Simulation summary

triclinic Cu₃Ag₃P₂S₈ (#1) was studied in r2SCANh, where its static εr equals 8.7.
monoclinic TiMgLa₂O₆(101̄) surface (#14) was studied in r²SCAN, where its γ_surf equals 1.32 J m-2.
Within r²SCAN, hexagonal SnCdCa (#189) is found to have a formation energy per atom of -0.58 eV/atom.
Within Meep, on r2SCAN, tetragonal Pd₈Np (#139) is found to have an image contrast of the mask's dense lines of 93.5 % and a two-pitch best-focus delta of the mask of 12.5 nm.
Sc2PtSn (P21/m) was studied in r²SCAN, where its shear elastic modulus equals 49 GPa and its tensile modulus equals 127 GPa.
Within r²SCAN, orthorhombic Nb₂ZrC (#65) is found to have a width of the spectral range with hyperbolic behavior of 0.00 eV, a chroma C* of 2, a CIELAB L* of 78.3, a red–green coordinate a* of 2, a CIE b* of 0.0 and a minimum principal-axis plasma energy ħω_p,min of 3.05 eV.
When WC (P-6m2) is measured, the work function is 4.3 eV (approximate value). Within r²SCAN, α-WC(112̄0) surface is found to have a vacuum work function of 4.68 eV.
Within r²SCAN, MgCuAs (Pnma) is found to have a magnetic moment per atom of 0.00 μB/atom.
AgHg2BSe4 (I-4) was studied in r2SCAN+rVV10, where its formation energy per atom equals -0.16 eV/atom.
Within r²SCAN, cubic GaZr₃C₄ (#221) is found to have a width of the spectral range with hyperbolic behavior of 0.00 eV, a chroma C* of 3, a CIELAB L* of 74, a red–green coordinate a* of 1, a CIE b* of -3 and a minimum principal-axis plasma energy ħω_p,min of 4.82 eV.
A-type Dy₂O₃(0001) surface was studied in r2SCAN+rVV10 (remark: 4f levels left out), where its ionization potential equals 6.66 eV.
rhombohedral FeF3 (R-3c) was studied in harmonic phonons (r2SCAN+U, with PBEsol+U's Born charges), where its lowest optical phonon frequency at Γ from r2SCAN+U (negative if imaginary) equals 111 cm^-1, its ω_max(Γ) (r2SCAN+U, no LO-TO splitting) equals 633 cm^-1, its min ωph(q) over cell-doubling q (r2SCAN+U, < 0 if imaginary) equals 71 cm^-1, its frequency of the most unstable phonon mode from r²SCAN+U (negative, or 0 if all modes are stable) equals 0 cm^-1, its maximum phonon frequency (r2SCAN+U) equals 661 cm^-1 and its ⟨ωph⟩ (r2SCAN+U) equals 294 cm^-1.
monoclinic Ir₂Y₂Si (#15) was studied in r²SCAN, where its mean atomic volume equals 19.7 Å3/atom.
rhombohedral GaCdPS (#160) was studied in r²SCAN, where its magnetic moment per atom equals 0.00 μB/atom.
Within r2SCAN+rVV10, rhombohedral Sn₂Te₃ (#166) is found to have a thermal-conductivity-weighted median phonon mean free path at 300 K from r2SCAN BTE calculations of 13.8 nm and a 4-phonon to total scattering rate ratio for heat-carrying modes (phonon BTE, r2SCAN, 300 K) of 8.2 %.
Ga3AlN4 (Pm) was studied in r²SCAN, where its calculated Kane energy at the minimum direct band gap equals 3.74 eV.
Y3HgS (Pnma) was studied in r²SCAN, where its intrinsic resistivity at 300 K equals 95.1 micro-ohm cm.
tetragonal Sn₂BeMgAs₄ (#82) was studied in r2SCAN+rVV10, where its calculated density equals 4.82 g/cm³, its E_compound − E_competing phases equals 23 meV atom⁻¹ and its crystal binding energy relative to isolated atoms equals 3.41 eV/atom.
Within r2SCAN+D4, monoclinic Sc₄GeTe₄ (#12) is found to have a calculated density of 5.29 g/cm³, an E_compound − E_competing phases of 4 meV atom⁻¹ and a total density of states (TDOS) at EF of 0.08 per eV per atom.
orthorhombic InCuSeS(110) surface (#24) was studied in r²SCAN, where its γ_surf equals 0.46 J m-2.
In the lab, Al2Au (Fm-3m) shows a density of 7.71 g/cm³ (fcc, X-ray density from lattice constant). fluorite-type Al₂Au was studied in revTPSS, where its calculated density equals 7.70 g/cm³ and its total density of states (TDOS) at EF equals 0.30 per eV per atom.
Within r²SCAN, tetragonal Zr₂As₃Se (#99) is found to have a √⟨v_F²⟩ of 8.88 10⁵ m/s, an intraband plasma frequency for a-axis polarisation of 5.80 eV, a plasma energy along the b direction of 5.80 eV and an intraband plasma frequency for c-axis polarisation of 1.24 eV.
Ti3CdC2 (P63/mmc) was studied in linear response in r2SCAN, where its electron-phonon coupling constant λ equals 0.20.
Within r²SCAN, hexagonal HfBaSi₃O₉ (#188) is found to have a magnetic moment per atom of 0.00 μB/atom.
orthorhombic Ga₂SiO₅(110) surface (#58) was studied in r²SCAN, where its ionization potential equals 7.70 eV.
The (110) surface of AgCuGa2Te2Se2 (C2) was studied in r2SCAN+rVV10, where its γ_surf equals 0.44 J m-2.
Within r²SCAN, orthorhombic ZrPa (#59) is found to have a magnetic moment per atom of 0.00 μB/atom.
In experiments on GaLiTe2 (I-42d), the band gap is 2.41 eV. chalcopyrite GaLiTe₂ was studied in DD-RSH-CAM with spin-orbit coupling, where its calculated Eg equals 2.67 eV.
Sr2MgWO6 (I4/m) (gap: G0W0, wavelength: 365, thickness: 500) was studied in r²SCAN, where its calculated Kane energy at the minimum direct band gap equals 0.00 eV.
In the lab, BaAl2O4 (hexagonal, P63) shows a formation enthalpy of -2324.2 kJ/mol, or -3.4412 eV/atom (298 K). BaAl2O4 (P6322) was studied in r2SCAN+rVV10, where its formation energy per atom equals -3.36 eV/atom.
monoclinic ZnMg₂Te₃ (#9) was studied in r²SCAN, where its aa component of the lattice thermal conductivity tensor at 300 K (BTE with r2SCAN force constants) equals 11.11 W/mK, its lattice contribution to the thermal conductivity along b at 300 K (Boltzmann transport, r2SCAN meta-GGA) equals 10.25 W/mK, its r2SCAN BTE lattice thermal conductivity along c at 300 K equals 11.17 W/mK, its thermal-conductivity-weighted median phonon mean free path at 300 K from r2SCAN BTE calculations equals 265.7 nm, its average LTC at 300 K excluding isotope scattering, from r2SCAN Boltzmann transport calculations equals 11.08 W/mK and its 4-phonon to total scattering rate ratio for heat-carrying modes (phonon BTE, r2SCAN, 300 K) equals 16.0 %.
orthorhombic Rh₃Ru₅ (#25) was studied in r2SCAN+rVV10, where its shear elastic modulus equals 168 GPa and its tensile modulus equals 430 GPa.